- cubic copper(I) nitride: r²SCAN calculated smallest direct gap 0.81 eV; vs measured: Cu3N (Pm-3m): smallest direct gap = 2.15 eV (film, direct, activated reactive evaporation)
- HfY8N8F2 in R3m, No. 160: r²SCAN+rVV10 mass per unit volume 6.50 g cm⁻³, energy above the lowest-energy combination of other phases 26 meV per atom, cohesive energy per atom 6.63 eV per atom, electronic DOS g(EF) 0.15 per eV per atom
- Co2Hf in P6_3/mmc, No. 194, (10-10) surface: r²SCAN work function φ 3.77 eV
- SnCaN2 in P6_3/mmc, No. 194: HSE06 calculated bandgap energy 2.85 eV; vs measured: SnCaN2 (R-3m): band gap = 2.3 eV (UV-vis diffuse reflectance)
- GaAgLu2 in Fm-3m, No. 225, (211) surface: r²SCAN work function φ 3.49 eV
- Nd8BiO32As7 in P1, No. 1: HSE06 (remark: 4f moments left out) total magnetic moment per atom 0.00 μB per atom
- V4CsO10 in C2/m, No. 12, (001) surface: r²SCAN (remark: on (001), next to O and V) H2 dissociation barrier starting from the gas-phase molecule at the r2SCAN level 1.68 eV, r²SCAN transition state energy for dissociative chemisorption of H2 1.68 eV, E_ads(dissociated H2, adjacent fragments, r2SCAN) 1.06 eV
- Mn2Ni3Si in P63/mmc, (11-23) surface: r²SCAN surface formation energy 2.25 J/m2
- Na3Ga3As4O12 in I-43d: r²SCAN total magnetic moment per atom 0.00 μB per atom
- Zr2KO2N in P-3m1, No. 164: r²SCAN volume 13.5 Å³/atom
- CdCsP in Cmcm, No. 63: r²SCAN elastic shear modulus 6 GPa, E-modulus 17 GPa
- Ba31O31HBr in Cm, No. 8: PBE0 mass per unit volume 5.86 g cm⁻³, energy above the lowest-energy combination of other phases 26 meV per atom
- YbGeF6 in R-3: r²SCAN formation energy per atom -3.21 eV per atom
- AlMo2Nb2 in R-3m, No. 166: r²SCAN average energy of a set of vacancies 2.39 eV
- dibismuth trimolybdenum dodecaoxide in Pbcn, No. 60: HSE06 calculated smallest direct gap 4.43 eV, calculated Eg^SOC 3.59 eV; vs measured: Bi2Mo3O12 (P21/c): band gap = 2.88 eV
- NbSbO5 in Cc, No. 9: r²SCAN+rVV10 elastic shear modulus 81 GPa, E-modulus 203 GPa
- LiMg15Al2Te18 in P-1: r²SCAN volume 33.8 Å³/atom
- Al4SiC4 in Pnnm: r²SCAN calculated bandgap energy 1.55 eV; vs measured: Al4SiC4 (hexagonal, P63mc): band gap = 2.4 eV (single crystal, UV-Vis-NIR transmittance)
- CdLiCsTe2 in Cccm, No. 66: r²SCAN+rVV10 calculated smallest direct gap 2.38 eV
- Li4(BH4)(NH2)3 in I213, (110) surface: r²SCAN surface formation energy 0.32 J/m2
- GdFeO3-type erbium aluminate, H in an interstitial position: derived from HSE06, and from the study of a defect (r²SCAN, against HSE06's band edges) (remark: 4f levels left out) defect formation energy of hydrogen in the +1 charge state at the hydrogen donor transition level 3.51 eV
- cubic CsPbCl3 in Pm-3m: r²SCAN mass per unit volume 4.06 g cm⁻³, energy above the lowest-energy combination of other phases 14 meV per atom, cohesive energy per atom 3.25 eV per atom; vs measured: density = 4.168 g/cm³ (cubic perovskite, 323 K, X-ray)
- ZnCdTe2 in R3m, No. 160, H in an interstitial position: the study of a defect (r²SCAN+rVV10, against HSE06's band edges) defect formation energy at mid-gap under the most favorable growth conditions 2.11 eV
- HfInCuS4 in Imma, No. 74, (001) surface, slab: large: the study of adsorption in HSE06 (starting from r²SCAN+rVV10's structures) ΔE_ads(CO) at the HSE06 level -1.05 eV